| crystal | space group | case | theory | remark | result | measured |
|---|---|---|---|---|---|---|
| Ag4Cu | - | slab cut parallel to the (0001) plane, t_film ≈ 11 Å, surface ∥ parent {111}_cubic, outermost Ag → Li | PBEsol | - | density of states within about 0.2 eV of the Fermi level 0.384 states/eV per atom | - |
| tetragonal ordered Ta0.8Nb0.2Mo (110) surface | P4/mmm | d_slab = 4.5 Å | r2SCAN | doubtful | density of states within about 0.2 eV of the Fermi level 1.344 states/eV per atom | - |
| Ti2In2N | R-3m | (11-20) surface, 10.9 Å film | PBEsol | - | density of states within about 0.2 eV of the Fermi level 0.596 states/eV per atom | - |
| rhombohedral Pd2NiAu (11-20) surface | R-3m | d_slab = 5.5 Å | r2SCAN | - | density of states within about 0.2 eV of the Fermi level 0.636 states/eV per atom; spin polarisation near the Fermi level -47.43 %; largest spin moment on one atom 1.189 μB | - |
| HfPtZn | Cmcm | (100) surface, 8.6 Å film | r2SCAN | doubtful | density of states within about 0.2 eV of the Fermi level 0.588 states/eV per atom | - |
| cubic ScAu2Zn (110) surface | Fm-3m | d_slab = 4.6 Å | optPBE-vdW | - | density of states within about 0.2 eV of the Fermi level 0.682 states/eV per atom | - |
| monoclinic H2V2O5 | C2/m | - | r2SCAN+D3(BJ) | - | density of states within about 0.2 eV of the Fermi level 0.190 states/eV per atom; spin polarisation near the Fermi level 100 %; largest spin moment on one atom 0.869 μB | - |
| tetragonal TiIrCoAl (110) surface | P4mm | d_slab = 10.6 Å | PBEsol | - | density of states within about 0.2 eV of the Fermi level 0.423 states/eV per atom | - |
| Sc3BC3 | - | slab cut parallel to the (110) plane, ~12 Å thick, indexed on the ordered crystal's axes, outermost Sc replaced by Zr | HSE06 | - | density of states within about 0.2 eV of the Fermi level 0.212 states/eV per atom | - |
| RuAl8 | I4/mmm | (100) surface, 12.6 Å film | LDA | - | density of states within about 0.2 eV of the Fermi level 0.424 states/eV per atom | - |
| Ca4Pt3Ag | R-3m | (10-10) surface, 7.1 Å film | PBEsol | - | density of states within about 0.2 eV of the Fermi level 0.309 states/eV per atom | - |
| TaNb2Mo3 | Amm2 | (010) surface, 8.0 Å film | HSEsol | - | density of states within about 0.2 eV of the Fermi level 0.726 states/eV per atom | - |
| La2RuSi | R3m | (11-20) surface, 8.4 Å film | optB88-vdW | - | density of states within about 0.2 eV of the Fermi level 1.061 states/eV per atom | - |
| LaZnRhGe2 | I-4m2 | (100) surface, 8.3 Å film | optB88-vdW | - | density of states within about 0.2 eV of the Fermi level 0.613 states/eV per atom | - |
| cubic HfGe (001) surface | Fm-3m | d_slab = 10.7 Å | PBEsol | - | density of states within about 0.2 eV of the Fermi level 0.229 states/eV per atom | - |
| tetragonal VPd2Ag | P4/mmm | - | PBEsol+SOC | - | density of states within about 0.2 eV of the Fermi level 0.945 states/eV per atom | - |
| tetragonal SrMnSb2 | P4/nmm | - | HSE06 | not the ground state | density of states within about 0.2 eV of the Fermi level 0.303 states/eV per atom; spin polarisation near the Fermi level -6.06 %; largest spin moment on one atom 4.394 μB | SrMnSb2 (orthorhombic Pnma): ordered moment 4 μB (single crystal, for Mn, 80 K, single-crystal neutron diffraction) |
| tetragonal UAsTe (100) surface | P4/nmm | d_slab = 4.1 Å | r2SCAN | doubtful: the cell isn't fully relaxed | density of states within about 0.2 eV of the Fermi level 0.860 states/eV per atom; spin polarisation near the Fermi level 89.45 %; largest spin moment on one atom 2.630 μB | - |
| monoclinic Y2Cr2CSi2 | C2/m | - | HSE06 | - | density of states within about 0.2 eV of the Fermi level 0.224 states/eV per atom | - |
| tetragonal Fe2MnGeN (100) surface | I4/mcm | d_slab = 7.7 Å | PBEsol | not the ground state; doubtful | density of states within about 0.2 eV of the Fermi level 0.849 states/eV per atom; spin polarisation near the Fermi level -27.86 %; largest spin moment on one atom 1.847 μB | - |
| tetragonal Sc5Ru4In | P4/mmm | - | mBEEF | - | density of states within about 0.2 eV of the Fermi level 0.524 states/eV per atom | - |
| rhombohedral V2ZnN (11-20) surface | R-3m | d_slab = 5.7 Å | PBEsol | - | density of states within about 0.2 eV of the Fermi level 0.939 states/eV per atom | - |
| PdCrO4 | Cmmm | (010) surface, 9.5 Å film | AM05 | - | density of states within about 0.2 eV of the Fermi level 0.538 states/eV per atom; spin polarisation near the Fermi level 48.04 %; largest spin moment on one atom 1.229 μB | - |
| L12 TaRh3 | Pm-3m | (111) surface, 17.8 Å film | r2SCAN+D3(BJ) | - | density of states within about 0.2 eV of the Fermi level 0.690 states/eV per atom | - |
| orthorhombic trinickel boride (100) surface | Cmcm | d_slab = 5.4 Å | HSEsol | - | density of states within about 0.2 eV of the Fermi level 0.415 states/eV per atom | - |
| MoCo8 | I4/mmm | (001) surface, 7.0 Å film | BEEF-vdW | doubtful | density of states within about 0.2 eV of the Fermi level 1.320 states/eV per atom; spin polarisation near the Fermi level -57.33 %; largest spin moment on one atom 1.627 μB | - |
| rhombohedral CoNiCu2 | R-3m | - | r2SCAN+SOC | - | density of states within about 0.2 eV of the Fermi level 0.602 states/eV per atom; largest spin moment on one atom 1.867 μB; largest orbital moment on one atom, in size 0.066 μB | - |
| tetragonal ordered LaSe0.8S0.2 (110) surface | I4/mmm | d_slab = 9.0 Å | PBEsol | doubtful | density of states within about 0.2 eV of the Fermi level 0.438 states/eV per atom | - |
| tetragonal Ti2Ru3Al (101) surface | P4/mmm | d_slab = 8.6 Å | r2SCAN | - | density of states within about 0.2 eV of the Fermi level 0.455 states/eV per atom | - |
| tetragonal Rh3Pt (100) surface | I4/mmm | d_slab = 3.8 Å | r2SCAN+D3(BJ)-ATM | - | density of states within about 0.2 eV of the Fermi level 2.042 states/eV per atom | - |
| orthorhombic MgPd6Zn5 (010) surface | Cmmm | d_slab = 12.3 Å | r2SCAN+D3(BJ) | - | density of states within about 0.2 eV of the Fermi level 0.391 states/eV per atom | - |
| tetragonal LaPtAuGa2 (110) surface | P4/nmm | d_slab = 8.7 Å | PBEsol | doubtful | density of states within about 0.2 eV of the Fermi level 0.624 states/eV per atom | - |